Relaxed structures from a DFT study of interstitial Si in GeSe2 (I-42d)

They can include metastable forms and reference structures, such as a clean host or a free molecule. Learned potentials proposed many of the starting structures, and made any amorphous part.

A periodic cell (16 Ge, 32 Se and 1 Si atoms, charge +2), relaxed in DD-RSH-CAM:
49
Lattice="-11.5864 0 0 0 -11.5864 0 -5.7932 -5.7932 9.6418" pbc="T T T"
Ge -11.573 -5.692 0.083
Ge -5.81 -0.094 0.062
Si -2.898 -2.9 0.626
Se -7.422 -7.468 1.119
Se -7.296 -1.551 1.146
Se -4.414 -10.202 1.226
Se -9.953 -9.926 1.155
Se -1.382 -7.188 1.232
Se -10.086 -4.232 1.163
Se -4.664 -4.636 1.278
Se -1.138 -1.149 1.287
Ge -5.88 -8.748 2.393
Ge -11.497 -8.628 2.404
Ge -5.916 -2.941 2.449
Ge -11.466 -2.838 2.462
Se -4.319 -13.098 3.426
Se -12.988 -10.095 3.501
Se -4.386 -7.283 3.494
Se -13.042 -4.28 3.452
Se -7.258 -10.165 3.679
Se -10.109 -7.211 3.68
Se -10.085 -13.039 3.756
Se -7.25 -4.347 3.753
Ge -2.899 -8.69 4.677
Ge -2.894 -2.896 4.734
Ge -8.689 -8.691 4.836
Ge -8.68 -14.494 4.966
Se -4.348 -10.128 5.863
Se -13.042 -7.246 5.859
Se -13.1 -13.023 5.955
Se -10.193 -10.07 6.045
Se -4.281 -4.346 5.961
Se -7.301 -12.973 6.144
Se -7.186 -7.326 6.061
Se -10.056 -4.424 6.167
Ge -14.561 -11.566 7.106
Ge -14.412 -5.813 7.105
Ge -8.849 -11.56 7.258
Ge -8.512 -5.823 7.275
Se -12.889 -16.066 8.331
Se -16.083 -12.89 8.344
Se -13.089 -10.21 8.345
Se -15.872 -7.169 8.361
Se -7.185 -15.885 8.469
Se -10.165 -13.069 8.475
Se -7.379 -10.053 8.513
Se -10.015 -7.334 8.502
Ge -11.852 -11.797 9.538
Ge -17.11 -17.166 9.556

A periodic cell (16 Ge, 32 Se and 1 Si atoms, charge +1, net moment 1 μB), relaxed in DD-RSH-CAM:
49
Lattice="-11.5864 0 0 0 -11.5864 0 -5.7932 -5.7932 9.6418" pbc="T T T"
Ge -11.593 -5.854 0.034
Ge -5.92 -5.791 0.045
Se -1.428 -1.383 0.986
Se -4.365 -10.224 1.129
Se -7.306 -7.339 1.16
Se -1.483 -7.297 1.159
Se -10.188 -4.365 1.219
Se -7.249 -1.504 1.207
Se -10.147 -10.115 1.314
Se -4.506 -4.42 1.358
Ge -5.805 -8.762 2.312
Ge -11.661 -2.839 2.265
Ge -11.656 -8.677 2.498
Ge -5.875 -2.919 2.532
Se -10.194 -12.964 3.413
Se -13.167 -4.244 3.406
Se -7.318 -10.138 3.5
Se -4.356 -7.336 3.487
Se -13.122 -10.196 3.58
Se -4.483 -13.041 3.711
Se -7.464 -4.351 3.84
Se -9.87 -7.05 4.258
Ge -8.999 -14.377 4.84
Ge -2.9 -14.441 4.764
Ge -2.983 -8.776 4.755
Ge -8.352 -8.719 5.06
Se -13.111 -7.326 5.929
Se -7.424 -13.103 6.04
Se -13.074 -13.018 5.993
Se -4.375 -10.208 6.005
Se -4.268 -4.339 5.988
Se -9.999 -10.095 6.056
Se -10.684 -3.862 6.148
Si -9.807 -5.902 6.257
Se -6.631 -7.746 6.411
Ge -7.461 -5.593 6.419
Ge -14.518 -11.611 7.219
Ge -14.45 -5.825 7.153
Ge -8.743 -11.623 7.323
Se -10.26 -7.146 8.114
Se -6.953 -15.841 8.265
Se -13.088 -15.985 8.445
Se -15.963 -13.038 8.411
Se -13.074 -10.164 8.396
Se -7.29 -10.227 8.528
Se -15.795 -7.209 8.487
Se -10.204 -12.993 8.554
Ge -17.249 -17.308 9.613
Ge -11.621 -5.842 9.578

A periodic cell (16 Ge, 32 Se and 1 Si atoms), relaxed in DD-RSH-CAM with forces of up to 0.16 eV/Å left:
49
Lattice="-11.5864 0 0 0 -11.5864 0 -5.7932 -5.7932 9.6418" pbc="T T T"
Ge -5.867 -5.817 0.011
Ge -11.611 -11.379 0.09
Ge -11.562 -5.898 0.069
Se -7.238 -1.395 1.05
Se -4.375 -10.168 1.088
Se -1.434 -1.422 1.066
Se -7.264 -7.297 1.208
Se -10.171 -4.356 1.174
Se -4.466 -4.337 1.208
Se -10.143 -10.063 1.437
Se -1.349 -7.215 1.451
Ge -5.816 -8.785 2.348
Ge -11.654 -2.878 2.295
Ge -5.886 -2.834 2.334
Ge -11.544 -8.636 2.703
Se -13.178 -4.274 3.435
Se -7.492 -4.238 3.387
Se -10.255 -12.958 3.453
Se -7.273 -10.216 3.511
Se -4.383 -7.343 3.536
Se -4.485 -13.007 3.595
Se -13.031 -10.121 3.754
Se -9.827 -7.196 4.173
Ge -8.897 -14.407 4.699
Ge -2.935 -14.405 4.705
Ge -3.017 -8.735 4.852
Ge -8.35 -8.863 5.116
Se -4.343 -4.306 5.905
Se -7.357 -13.193 6.012
Se -13.103 -12.999 5.959
Se -10.022 -10.279 6.047
Se -13.186 -7.28 6.043
Se -10.565 -3.942 5.98
Se -4.398 -10.213 6.061
Si -9.548 -5.921 6.252
Ge -7.116 -5.459 6.295
Se -6.798 -7.889 6.548
Ge -14.534 -11.641 7.234
Ge -14.529 -5.712 7.185
Ge -8.735 -11.778 7.311
Se -10.284 -7.116 8.069
Se -13.08 -15.85 8.353
Se -15.976 -13.098 8.415
Se -13.087 -10.206 8.415
Se -10.227 -13.115 8.542
Se -15.916 -7.028 8.542
Se -7.355 -15.95 8.55
Se -7.355 -10.372 8.602
Ge -11.615 -5.745 9.458

A periodic cell (16 Ge, 32 Se and 1 Si atoms, charge -1, net moment 1 μB), relaxed in DD-RSH-CAM:
49
Lattice="-11.5864 0 0 0 -11.5864 0 -5.7932 -5.7932 9.6418" pbc="T T T"
Ge -5.896 -5.804 0.002
Ge -11.405 -11.401 0.141
Ge -0.083 -6.015 0.118
Se -1.339 -1.441 0.986
Se -4.424 -10.158 1.066
Se -7.31 -7.319 1.137
Se -7.239 -1.395 1.05
Se -10.214 -4.468 1.191
Se -4.469 -4.359 1.212
Se -1.511 -7.412 1.267
Se -10.196 -10.079 1.578
Ge -5.855 -8.751 2.335
Ge -11.621 -2.905 2.271
Ge -5.867 -2.825 2.335
Ge -11.734 -8.685 2.934
Se -10.195 -12.974 3.393
Se -13.516 -10.312 3.433
Se -13.163 -4.269 3.422
Se -4.43 -12.989 3.539
Se -7.406 -4.251 3.48
Se -7.296 -10.119 3.586
Se -4.502 -7.332 3.607
Se -9.565 -6.896 4.348
Ge -8.86 -14.388 4.694
Ge -2.934 -2.828 4.688
Ge -3.105 -8.848 4.782
Ge -8.301 -8.7 5.193
Se -13.14 -7.36 5.821
Se -4.335 -4.375 5.832
Se -7.363 -13.129 6.007
Se -13.129 -13.013 5.971
Se -10.009 -10.164 6.007
Se -10.519 -3.876 5.995
Se -4.466 -10.17 6.196
Si -9.429 -5.797 6.345
Ge -7.08 -5.479 6.524
Se -6.743 -7.846 6.749
Ge -14.471 -5.816 7.042
Ge -14.584 -11.659 7.25
Ge -8.765 -11.704 7.279
Se -10.249 -7.07 8.081
Se -13.09 -15.901 8.225
Se -13.112 -10.207 8.395
Se -15.967 -13.129 8.464
Se -10.286 -13.064 8.453
Se -15.785 -7.082 8.498
Se -7.124 -15.882 8.601
Se -7.325 -10.374 8.571
Ge -11.646 -5.73 9.429

A periodic cell (16 Ge, 32 Se and 1 Si atoms, charge -2), relaxed in DD-RSH-CAM:
49
Lattice="-11.5864 0 0 0 -11.5864 0 -5.7932 -5.7932 9.6418" pbc="T T T"
Ge -5.672 -5.708 0.049
Ge -0.292 -6.09 0.068
Si -10.798 -9.484 0.846
Se -10.33 -4.506 0.965
Se -1.482 -1.433 1.032
Se -4.306 -10.082 1.078
Se -7.114 -7.253 1.194
Se -7.158 -1.407 1.213
Se -4.229 -4.315 1.319
Se -1.916 -6.908 1.527
Se -8.943 -10.025 1.919
Ge -11.649 -2.941 2.19
Ge -5.676 -8.692 2.446
Ge -5.717 -2.844 2.404
Ge -12.053 -8.446 2.547
Se -10.135 -13.132 3.318
Se -7.221 -4.325 3.486
Se -13.087 -4.189 3.566
Se -4.373 -12.975 3.684
Se -13.214 -10.107 3.707
Se -4.281 -7.218 3.667
Se -10.479 -7.247 3.804
Se -6.661 -10.097 4.037
Ge -8.854 -8.969 4.259
Ge -8.772 -2.963 4.627
Ge -14.391 -14.291 4.886
Ge -14.584 -8.698 4.997
Se -7.551 -7.404 5.706
Se -7.377 -13.093 5.833
Se -10.183 -10.259 5.777
Se -10.244 -4.306 5.868
Se -4.246 -4.288 5.923
Se -13.064 -12.878 6.117
Se -13.083 -7.204 6.054
Se -4.244 -10.046 6.377
Ge -8.835 -5.897 6.94
Ge -8.79 -11.647 7.051
Ge -14.496 -5.74 7.213
Ge -14.483 -11.562 7.757
Se -7.404 -16.009 8.08
Se -7.147 -10.398 8.2
Se -12.998 -15.904 8.345
Se -10.237 -7.204 8.323
Se -12.66 -10.034 8.351
Se -15.982 -7.101 8.428
Se -10.099 -13.002 8.451
Se -16.447 -13.727 8.8
Ge -5.945 -17.241 9.469
Ge -11.577 -17.332 9.598

A periodic cell (16 Ge, 32 Se and 1 Si atoms, charge -3, net moment 1 μB), relaxed in DD-RSH-CAM:
49
Lattice="-11.5864 0 0 0 -11.5864 0 -5.7932 -5.7932 9.6418" pbc="T T T"
Ge -0.338 -6.091 0.06
Ge -5.67 -5.739 0.077
Si -10.794 -9.462 0.866
Se -4.274 -10.066 0.982
Se -10.362 -4.508 0.954
Se -1.492 -1.417 1.057
Se -7.101 -7.292 1.217
Se -7.145 -1.395 1.199
Se -4.228 -4.323 1.339
Se -1.966 -6.919 1.499
Se -8.924 -10.049 1.824
Ge -11.65 -2.932 2.195
Ge -5.656 -8.786 2.446
Ge -5.719 -2.841 2.396
Ge -12.057 -8.419 2.554
Se -10.125 -13.127 3.318
Se -7.225 -4.323 3.472
Se -13.071 -4.189 3.58
Se -4.378 -12.986 3.699
Se -13.228 -10.11 3.688
Se -4.292 -7.266 3.657
Se -10.587 -7.179 3.827
Se -6.559 -10.258 3.961
Ge -8.76 -8.872 4.227
Ge -8.765 -2.961 4.633
Ge -14.404 -14.312 4.897
Ge -14.585 -8.715 5.002
Se -10.158 -10.206 5.763
Se -7.432 -7.33 5.805
Se -7.389 -13.088 5.85
Se -10.225 -4.327 5.856
Se -4.269 -4.303 5.931
Se -13.083 -12.894 6.132
Se -13.096 -7.209 6.065
Se -4.24 -10.033 6.423
Ge -8.823 -11.609 7.028
Ge -8.796 -5.894 6.963
Ge -14.511 -5.751 7.223
Ge -14.484 -11.554 7.79
Se -7.456 -15.97 8.155
Se -7.164 -10.386 8.19
Se -12.968 -15.917 8.292
Se -10.246 -7.226 8.283
Se -10.103 -12.997 8.437
Se -12.652 -10.046 8.39
Se -16.019 -7.08 8.443
Se -16.488 -13.721 8.797
Ge -5.964 -17.203 9.496
Ge -11.558 -5.754 9.563

A periodic cell (16 Ge, 32 Se and 1 Si atoms, charge -4), relaxed in DD-RSH-CAM:
49
Lattice="-11.5864 0 0 0 -11.5864 0 -5.7932 -5.7932 9.6418" pbc="T T T"
Ge -5.667 -5.792 0.032
Ge -0.38 -6.102 0.086
Se -4.251 -10.056 0.873
Si -10.8 -9.463 0.94
Se -10.403 -4.516 0.996
Se -7.14 -1.419 1.141
Se -1.526 -1.397 1.118
Se -7.089 -7.345 1.185
Se -4.232 -4.35 1.292
Se -2.03 -6.958 1.473
Se -8.924 -10.111 1.8
Ge -11.669 -2.921 2.23
Ge -5.721 -2.867 2.342
Ge -5.633 -8.875 2.412
Ge -12.102 -8.422 2.593
Se -10.122 -13.125 3.337
Se -7.243 -4.326 3.422
Se -4.348 -7.291 3.639
Se -13.051 -4.208 3.627
Se -4.381 -13.039 3.676
Se -13.305 -10.127 3.697
Se -6.456 -10.422 3.855
Se -10.731 -7.157 3.887
Ge -8.538 -8.661 4.119
Ge -8.738 -2.957 4.635
Ge -14.448 -14.368 4.911
Ge -3.039 -8.703 5.005
Se -10.012 -10.06 5.675
Se -7.355 -13.09 5.847
Se -10.166 -4.367 5.833
Se -4.338 -4.322 5.96
Se -13.16 -12.903 6.133
Se -7.224 -7.264 6.051
Se -13.147 -7.171 6.054
Se -4.284 -9.963 6.477
Ge -8.806 -11.544 6.946
Ge -8.711 -5.879 7.018
Ge -14.561 -5.753 7.258
Ge -14.536 -11.533 7.794
Se -7.154 -10.391 8.194
Se -10.249 -7.227 8.234
Se -12.97 -15.918 8.259
Se -7.481 -15.908 8.257
Se -10.082 -12.978 8.337
Se -12.648 -10.083 8.355
Se -16.032 -7.059 8.541
Se -16.465 -13.709 8.878
Ge -11.553 -5.762 9.515
Ge -5.99 -17.173 9.561

A periodic cell (16 Ge, 32 Se and 1 Si atoms, net moment 2 μB), relaxed in DD-RSH-CAM:
49
Lattice="-11.5864 0 0 0 -11.5864 0 -5.7932 -5.7932 9.6418" pbc="T T T"
Ge -5.891 -5.799 0.014
Ge -11.477 -11.44 0.074
Ge -0.045 -5.943 0.061
Se -1.395 -1.42 1.018
Se -4.383 -10.162 1.095
Se -7.242 -1.389 1.091
Se -7.291 -7.304 1.177
Se -1.503 -7.345 1.25
Se -10.215 -4.433 1.203
Se -4.471 -4.35 1.227
Se -10.159 -10.087 1.459
Ge -5.827 -8.756 2.339
Ge -11.649 -2.886 2.283
Ge -5.874 -2.833 2.361
Ge -11.695 -8.684 2.654
Se -10.21 -12.972 3.406
Se -13.175 -4.277 3.421
Se -7.408 -4.253 3.532
Se -4.448 -13.012 3.595
Se -13.239 -10.221 3.616
Se -7.293 -10.141 3.551
Se -4.426 -7.323 3.561
Se -9.705 -7.012 4.313
Ge -8.886 -14.39 4.717
Ge -2.94 -2.854 4.714
Ge -3.054 -8.777 4.817
Ge -8.312 -8.742 5.157
Se -4.335 -4.362 5.896
Se -7.372 -13.128 6.008
Se -13.118 -13.042 5.98
Se -10.005 -10.155 6.042
Se -13.155 -7.329 5.957
Se -10.564 -3.886 6.006
Se -4.428 -10.213 6.09
Si -9.549 -5.855 6.312
Ge -7.201 -5.553 6.443
Se -6.702 -7.859 6.647
Ge -14.48 -5.764 7.133
Ge -14.555 -11.652 7.236
Ge -8.763 -11.711 7.289
Se -10.294 -7.111 8.081
Se -13.069 -15.879 8.319
Se -15.977 -13.108 8.431
Se -13.099 -10.2 8.392
Se -7.136 -15.89 8.488
Se -10.256 -13.066 8.5
Se -15.809 -7.1 8.527
Se -7.344 -10.339 8.565
Ge -11.624 -5.745 9.477

A periodic cell (16 Ge, 32 Se and 1 Si atoms), relaxed in DD-RSH-CAM with forces of up to 0.12 eV/Å left:
49
Lattice="-11.5864 0 0 0 -11.5864 0 -5.7932 -5.7932 9.6418" pbc="T T T"
Ge -5.894 -5.794 0.017
Ge -11.47 -11.447 0.093
Ge -0.035 -5.927 0.056
Se -1.381 -1.442 1.018
Se -4.385 -10.156 1.099
Se -7.24 -1.4 1.087
Se -7.293 -7.299 1.179
Se -10.2 -4.44 1.218
Se -4.468 -4.347 1.226
Se -1.485 -7.283 1.269
Se -10.158 -10.083 1.463
Ge -5.827 -8.747 2.343
Ge -11.648 -2.903 2.296
Ge -5.881 -2.848 2.363
Ge -11.662 -8.643 2.662
Se -10.231 -12.967 3.419
Se -13.18 -4.285 3.438
Se -7.284 -10.146 3.55
Se -7.471 -4.255 3.466
Se -4.468 -13.021 3.601
Se -13.215 -10.202 3.583
Se -4.414 -7.324 3.559
Se -9.77 -7.07 4.317
Ge -8.889 -14.382 4.714
Ge -2.942 -2.847 4.719
Ge -3.039 -8.784 4.807
Ge -8.326 -8.766 5.156
Se -13.147 -7.323 5.94
Se -4.333 -4.355 5.916
Se -7.36 -13.138 6.009
Se -13.111 -13.04 5.985
Se -10.015 -10.191 6.039
Se -10.555 -3.886 6.01
Se -4.419 -10.214 6.084
Si -9.563 -5.866 6.278
Ge -7.179 -5.493 6.416
Se -6.72 -7.836 6.618
Ge -14.477 -5.777 7.134
Ge -14.548 -11.649 7.234
Ge -8.76 -11.726 7.289
Se -10.252 -7.083 8.096
Se -13.077 -15.89 8.332
Se -15.973 -13.097 8.428
Se -13.106 -10.196 8.403
Se -7.158 -15.927 8.529
Se -10.264 -13.066 8.503
Se -15.814 -7.112 8.523
Se -7.345 -10.332 8.553
Ge -11.618 -5.746 9.487

A periodic cell (16 Ge, 32 Se and 1 Si atoms, charge -4), relaxed in DD-RSH-CAM:
49
Lattice="-11.5864 0 0 0 -11.5864 0 -5.7932 -5.7932 9.6418" pbc="T T T"
Ge -0.224 -6.136 0.039
Ge -5.689 -5.738 0.055
Se -10.112 -4.729 0.754
Si -10.803 -9.479 0.859
Se -4.279 -10.068 0.962
Se -7.109 -7.279 1.228
Se -7.152 -1.397 1.181
Se -1.552 -1.261 1.19
Se -4.243 -4.315 1.302
Se -1.908 -6.899 1.467
Se -8.936 -10.039 1.837
Ge -11.546 -2.922 2.119
Ge -5.653 -8.783 2.432
Ge -5.726 -2.841 2.381
Ge -12.058 -8.42 2.554
Se -7.272 -4.284 3.446
Se -10.162 -13.033 3.502
Se -4.28 -7.268 3.639
Se -13.066 -4.185 3.555
Se -4.378 -13.018 3.697
Se -13.239 -10.099 3.7
Se -6.539 -10.255 3.947
Se -10.608 -7.188 3.864
Ge -8.753 -8.863 4.221
Ge -8.763 -2.891 4.658
Ge -14.373 -14.361 4.863
Ge -14.601 -8.719 5.022
Se -10.116 -10.165 5.818
Se -7.417 -7.318 5.813
Se -10.207 -4.327 5.84
Se -7.346 -13.092 5.92
Se -4.306 -4.293 5.941
Se -13.1 -12.866 6.054
Se -13.141 -7.19 6.095
Se -4.266 -10.018 6.45
Ge -8.795 -5.892 6.964
Ge -8.788 -11.597 7.059
Ge -14.574 -5.744 7.245
Ge -14.53 -11.619 7.791
Se -7.457 -15.957 8.125
Se -7.136 -10.402 8.245
Se -12.994 -15.917 8.29
Se -10.259 -7.232 8.27
Se -10.114 -12.993 8.425
Se -12.703 -10.076 8.376
Se -16.052 -7.072 8.51
Se -16.552 -13.846 8.707
Ge -6.034 -17.198 9.541
Ge -11.566 -5.754 9.546

A periodic cell (16 Ge and 32 Se atoms), relaxed in HSE06:
48
Lattice="-11.5864 0 0 0 -11.5864 0 -5.7932 -5.7932 9.6418" pbc="T T T"
Ge -11.585 -11.584 0.018
Ge -11.579 -5.821 0.031
Ge -5.791 -5.83 0.013
Ge -5.798 -0.005 0.002
Se -10.163 -10.158 1.246
Se -4.374 -10.162 1.224
Se -7.218 -7.266 1.23
Se -1.412 -7.263 1.248
Se -10.153 -4.367 1.226
Se -4.376 -4.369 1.209
Se -7.223 -1.467 1.188
Se -1.418 -1.465 1.204
Ge -5.79 -8.711 2.434
Ge -11.583 -2.909 2.413
Ge -5.793 -2.903 2.4
Ge -11.582 -8.71 2.458
Se -10.138 -13.067 3.618
Se -4.342 -13.067 3.603
Se -7.226 -10.137 3.646
Se -4.336 -7.288 3.633
Se -13.032 -4.329 3.621
Se -7.234 -4.326 3.612
Se -13.021 -10.139 3.665
Se -10.123 -7.286 3.653
Ge -8.685 -2.908 4.82
Ge -2.905 -2.907 4.815
Ge -14.486 -8.713 4.851
Ge -8.678 -8.714 4.854
Se -13.071 -13.055 6.032
Se -7.265 -13.062 6.044
Se -13.061 -7.263 6.049
Se -10.099 -4.367 6.021
Se -4.325 -4.363 6.015
Se -10.106 -10.159 6.062
Se -4.327 -10.162 6.052
Se -7.253 -7.266 6.056
Ge -14.482 -5.793 7.233
Ge -8.673 -5.798 7.241
Ge -14.492 -11.615 7.252
Ge -8.686 -11.618 7.258
Se -13.026 -15.954 8.429
Se -13.029 -10.2 8.449
Se -10.127 -7.211 8.447
Se -7.235 -15.954 8.451
Se -15.924 -13.041 8.471
Se -10.129 -13.049 8.458
Se -7.233 -10.198 8.462
Se -15.921 -7.205 8.456

A periodic cell (16 Ge and 32 Se atoms), relaxed in DD-RSH-CAM:
48
Lattice="-11.5864 0 0 0 -11.5864 0 -5.7932 -5.7932 9.6418" pbc="T T T"
Ge -11.587 -11.585 0.014
Ge -11.58 -5.822 0.025
Ge -5.792 -5.832 0.008
Se -10.166 -10.159 1.242
Se -4.38 -10.163 1.219
Se -7.216 -7.268 1.225
Se -1.408 -7.264 1.244
Se -10.158 -4.37 1.222
Se -4.382 -4.37 1.204
Se -7.223 -1.468 1.184
Se -1.417 -1.466 1.199
Ge -5.79 -8.711 2.429
Ge -11.585 -2.911 2.408
Ge -5.795 -2.904 2.395
Ge -11.582 -8.711 2.454
Se -10.14 -13.073 3.614
Se -4.344 -13.071 3.599
Se -7.226 -10.134 3.639
Se -10.124 -7.29 3.647
Se -4.337 -7.29 3.628
Se -13.033 -4.326 3.617
Se -7.235 -4.323 3.607
Se -13.023 -10.136 3.659
Ge -14.488 -8.715 4.845
Ge -8.68 -8.716 4.849
Ge -8.686 -2.911 4.817
Ge -2.907 -2.908 4.811
Se -13.076 -13.056 6.027
Se -7.27 -13.064 6.041
Se -4.326 -10.164 6.046
Se -13.065 -7.264 6.043
Se -10.098 -4.368 6.019
Se -4.324 -4.365 6.011
Se -10.106 -10.16 6.058
Se -7.259 -7.268 6.05
Ge -14.493 -11.616 7.245
Ge -14.483 -5.795 7.228
Ge -8.674 -5.799 7.237
Ge -8.687 -11.618 7.253
Se -13.028 -15.959 8.424
Se -7.236 -15.958 8.447
Se -13.031 -10.205 8.443
Se -10.128 -7.208 8.444
Se -15.925 -13.038 8.465
Se -10.13 -13.047 8.452
Se -7.235 -10.202 8.458
Se -15.922 -7.202 8.453
Ge -11.593 -5.8 9.64

A periodic cell (16 Ge, 32 Se and 1 Si atoms, charge +1, atomic moments summing to 0.7 μB), relaxed in r2SCAN+rVV10:
49
Lattice="-11.5864 0 0 0 -11.5864 0 -5.7932 -5.7932 9.6418" pbc="T T T"
Ge -11.597 -5.869 0.025
Ge -5.922 -5.773 0.043
Se -1.444 -1.39 0.98
Se -4.352 -10.221 1.127
Se -7.319 -7.334 1.154
Se -1.493 -7.31 1.165
Se -10.184 -4.379 1.22
Se -7.267 -1.487 1.226
Se -10.126 -10.113 1.323
Se -4.484 -4.392 1.341
Ge -5.804 -8.756 2.314
Ge -11.661 -2.837 2.271
Ge -11.651 -8.683 2.519
Ge -5.86 -2.895 2.531
Se -10.198 -12.946 3.429
Se -13.16 -4.271 3.401
Se -7.303 -10.165 3.501
Se -4.36 -7.31 3.486
Se -13.134 -10.223 3.57
Se -4.453 -13.015 3.709
Se -7.459 -4.363 3.792
Se -9.863 -7.034 4.234
Ge -2.995 -8.784 4.747
Ge -8.987 -14.38 4.836
Ge -2.875 -14.439 4.765
Ge -8.357 -8.736 5.052
Se -13.102 -7.333 5.914
Se -7.404 -13.091 6.037
Se -13.046 -13.006 6.001
Se -4.394 -10.218 6.008
Se -10.034 -10.1 6.048
Se -4.269 -4.335 5.981
Se -10.676 -3.874 6.171
Si -9.808 -5.928 6.274
Se -6.633 -7.745 6.414
Ge -7.467 -5.576 6.403
Ge -14.513 -11.609 7.222
Ge -14.442 -5.826 7.15
Ge -8.754 -11.619 7.323
Se -10.269 -7.185 8.135
Se -6.994 -15.836 8.285
Se -15.964 -13.065 8.393
Se -13.074 -10.135 8.389
Se -13.094 -15.964 8.458
Se -7.304 -10.21 8.543
Se -15.791 -7.22 8.493
Se -10.211 -13.009 8.558
Ge -17.255 -17.298 9.619
Ge -11.625 -5.842 9.586

A periodic cell (16 Ge, 32 Se and 1 Si atoms, charge +3, atomic moments summing to 0.6 μB), relaxed in r2SCAN+rVV10:
49
Lattice="-11.5864 0 0 0 -11.5864 0 -5.7932 -5.7932 9.6418" pbc="T T T"
Ge -5.911 -11.42 0.104
Ge -11.455 -5.943 0.105
Se -4.345 -10.092 1.241
Se -1.44 -7.274 1.232
Se -10.103 -4.344 1.203
Se -4.224 -4.273 1.25
Se -1.569 -1.537 1.244
Se -7.253 -1.449 1.185
Se -10.261 -10.295 1.28
Se -7.143 -7.092 1.275
Ge -11.623 -8.732 2.469
Ge -5.766 -8.636 2.461
Ge -11.596 -3.076 2.494
Ge -5.766 -2.712 2.485
Se -10.206 -13.075 3.575
Se -7.247 -10.111 3.576
Se -10.141 -7.256 3.578
Se -7.16 -4.29 3.568
Se -4.269 -12.948 3.679
Se -13.034 -10.154 3.71
Se -4.336 -7.229 3.698
Se -13.092 -4.426 3.696
Ge -8.694 -8.681 4.782
Ge -8.684 -2.893 4.764
Ge -14.477 -14.474 4.892
Ge -14.494 -8.699 4.885
Se -12.995 -13.043 6.049
Se -7.238 -13.018 5.962
Se -10.151 -10.096 6.028
Se -7.233 -7.275 6.037
Se -10.143 -4.351 5.95
Se -4.339 -10.172 6.08
Se -13.074 -7.239 6.089
Se -4.381 -4.312 6.053
Ge -8.735 -11.617 7.124
Ge -8.657 -5.753 7.124
Ge -14.444 -11.601 7.243
Ge -14.53 -5.77 7.247
Se -13.077 -15.868 8.411
Se -7.336 -15.9 8.443
Se -15.873 -13.093 8.425
Se -7.081 -10.259 8.356
Se -12.987 -10.122 8.417
Se -15.985 -7.246 8.426
Se -10.298 -7.12 8.362
Se -10.042 -13.055 8.457
Si -8.691 -8.699 9.39
Ge -11.539 -11.6 9.537
Ge -5.857 -5.772 9.531

A periodic cell (16 Ge, 32 Se and 1 Si atoms, charge +1, atomic moments summing to 0.7 μB), relaxed in r2SCAN+rVV10:
49
Lattice="-11.5864 0 0 0 -11.5864 0 -5.7932 -5.7932 9.6418" pbc="T T T"
Ge -5.496 -5.893 0.032
Ge -6.123 -11.558 0.213
Se -10.207 -4.358 1.135
Se -1.372 -1.353 1.14
Se -4.449 -10.182 1.192
Se -10.096 -10.053 1.167
Se -1.443 -7.279 1.17
Se -7.074 -7.185 1.24
Se -3.781 -4.83 1.356
Si -4.652 -2.778 1.455
Ge -6.997 -3.109 1.603
Se -7.85 -0.952 1.576
Ge -11.584 -2.855 2.338
Ge -11.555 -8.668 2.397
Ge -5.716 -8.67 2.493
Se -4.222 -13.096 3.313
Se -7.505 -4.453 3.463
Se -12.998 -10.137 3.573
Se -10.101 -7.214 3.57
Se -12.948 -4.295 3.621
Se -10.237 -13.028 3.676
Se -7.163 -10.072 3.719
Se -4.273 -7.271 3.736
Ge -14.425 -14.424 4.757
Ge -8.671 -8.624 4.83
Ge -8.796 -2.962 4.793
Ge -14.356 -8.705 4.869
Se -7.243 -13.102 5.866
Se -4.323 -4.277 5.898
Se -10.111 -10.121 5.983
Se -12.956 -7.176 6.016
Se -7.215 -7.18 5.995
Se -13.017 -12.973 6.055
Se -4.221 -10.092 6.149
Se -10.147 -4.347 6.128
Ge -8.635 -11.627 7.087
Ge -14.478 -5.73 7.134
Ge -8.656 -5.808 7.333
Ge -14.425 -11.565 7.363
Se -10.103 -13.113 8.234
Se -7.152 -10.2 8.247
Se -12.982 -15.908 8.33
Se -15.935 -7.171 8.303
Se -7.18 -15.855 8.411
Se -15.826 -13.05 8.525
Se -12.827 -10.108 8.655
Se -10.392 -7.455 9.054
Ge -17.3 -17.291 9.569
Ge -5.825 -11.63 9.582
